Calculated properties

SevenNet-l3i5 (machine-learned potential) run on hexagonal WN in No. 186, neutral V_{W}, 36-atom cell, W-rich finished: E_f = 1.49 eV
DFT (PBE) run on Cd4Se3S in P-43m, As substituting for S, 1 in 4 finished: substitutional energy = 2.03 eV
optB88-vdW run on zabuyelite (Li2CO3), (001) surface plane, 8.4 Å film finished: E_vac − E_VBM = 6.49 eV
DFT (PBEsol) run on tetragonal Re3Ir in No. 139, (100) surface plane, 5.8 Å film finished: ⟨dNN⟩ = 2.651 Å, film thickness measured between the outermost atomic centers = 3.744 Å, min. internuclear distance = 2.641 Å
DFT (r2SCAN) run on Ta2Mo2S5Te3 in Cm, In substituting for Mo (12-fold site), 25% In (remark: doubtful: the average over energy may be far from the value at the Fermi level itself, and can even change the other way) finished: electronic density of states near the Fermi level (within about 0.4 eV) = 0.307 states/eV per atom
PET-OMat-S+D3(BJ) (machine-learned potential) run on rhombohedral Bi4Te2Se in No. 166, neutral Bi_{Te}, 28-atom cell, from the pure elements finished: E_f = 0.44 eV
hybrid DFT (HSE06) run on trigonal ordered Hg0.5Zn0.5S0.5Se0.5 in No. 156, neutral S_{Se} (next to 4 Zn), 32-atom cell finished: calculated widest gap in the density of states around EF = 0.805 eV, calculated energy gap between occupied and unoccupied states = 0.805 eV
DFT (r2SCAN) run on rhombohedral LiSbO3 in No. 148, (11-20) surface plane, 7.8 Å film finished: E_vac − E_VBM = 7.61 eV
DFT (PBEsol) run on orthorhombic ScAlGa in No. 74 finished: average bond length from Ga to its 6 closest atoms = 2.637 Å
revPBE run on monoclinic ordered Zr0.5Ti0.5O2 in No. 12, (100) surface plane, 15.2 Å film finished: E_vac − E_VBM = 5.52 eV
hybrid DFT (HSE06) run on trigonal ordered Hg0.5Zn0.5Se0.5Te0.5 in No. 156 finished: calculated Eg^dir = 0.202 eV
HSEsol run on wurtzite AlN in P63mc finished: calculated Eg^dir = 5.297 eV [measured: band gap 6.19 eV (7 K)]
DFT (PBEsol) run on PdSe2 in Pa-3, (100) surface, 6.2 Å film finished: ⟨dNN⟩ = 2.463 Å, film thickness measured between the outermost atomic centers = 4.627 Å, min. internuclear distance = 2.436 Å
DFT (r2SCAN) run on α-quartz SiO2, (0001) surface plane, 5.5 Å film finished: E_vac − E_VBM = 8.59 eV [measured: SiO2 (amorphous): ionisation energy 9.4 eV]
DFT (PBE) run on orthorhombic Sc2InN3 in No. 71, (001) surface plane, 19.2 Å film finished: E_vac − E_VBM = 3.67 eV
DFT (PBE) run on calcite-type AlBO3 in No. 167, Pb_{Al}, 1 in 8 finished: substitutional energy = 7.01 eV
DFT-LDA run on monoclinic InNbO4 in No. 13, (001) surface plane, 7.7 Å film finished: E_vac − E_VBM = 6.71 eV
DFT (PBEsol) run on monoclinic ordered Zr0.25Ti0.75N in No. 12, Pb_{Ti} (site 1 of 2), 16.7% Pb finished: electronic density of states near the Fermi level (within about 0.4 eV) = 0.348 states/eV per atom
BLYP run on trigonal ZrTi2N3 in No. 164, (10-10) surface plane, 5.3 Å film (remark: doubtful: it includes the strain energy of another functional's geometry) finished: γ_surf = 2.31 J m⁻²
SevenNet-0 (machine-learned potential) run on tetragonal Fe2CoPd in No. 123, (110) surface plane, 7.8 Å film finished: γ_surf = 1.46 J m⁻²
PBE+D3 run on tetragonal Sr2H2ClBr in No. 99, neutral Br_{Cl}, 24-atom cell, from the pure elements (remark: doubtful: it includes the strain energy of another functional's geometry) finished: E_f = 0.43 eV
DFT (PBE) run on rhombohedral ordered ZnS0.6Se0.4 in No. 160, (11-20) surface plane, 7.9 Å film finished: E_vac − E_VBM = 6.02 eV
DFT-LDA run on FeS, Au substituting for Fe in a sheet, 12.5% Au finished: electronic density of states near the Fermi level (within about 0.4 eV) = 0.471 states/eV per atom
HSEsol run on Al3BN4, ultrathin sheet finished: calculated band gap = 4.09 eV
DFT-LDA run on GaAlAsSb in P3m1, (11-20) surface, 4.2 Å film finished: electron affinity (EA) = 4.06 eV
AM05 run on trigonal Cd2ZnS2Se in No. 156, (11-20) surface plane, 8.3 Å film finished: electron affinity (EA) = 3.86 eV
DFT (PBEsol) run on Mg4ZnCdO6 in C2/m finished: excess enthalpy over a mechanical mixture of Immm Mg2ZnO3 and Immm Mg2CdO3 = 7.457 meV/atom
rVV10 run on monoclinic ThTe2I2 in No. 12, ultrathin sheet, 1 layer finished: calculated Eg^dir = 1.397 eV
DFT (PBEsol) run on monoclinic ordered Ga0.875Al0.125P0.75Sb0.25 in No. 6, neutral Ga_{Sb} (next to 2 Al and 2 Ga), 32-atom cell (remark: doubtful: the moment doesn't fit the electron count, so bands are partly filled on this k-mesh) finished: total spin moment per cell = 0.663 Bohr magnetons, largest local spin magnetic moment μ_spin = 0.092 Bohr magnetons
SCAN run on vacancy-ordered double perovskite K2PtBr6 finished: calculated Eg^dir = 1.419 eV
DFT (PBEsol) run on hexagonal CuH in No. 186, neutral V_{Cu}, 48-atom cell, Cu-rich finished: E_f = 0.16 eV
MACE-MPA-0 (machine-learned potential) run on B2 RuAl in No. 221, (110) surface plane, 6.4 Å film finished: γ_surf = 2.27 J m⁻²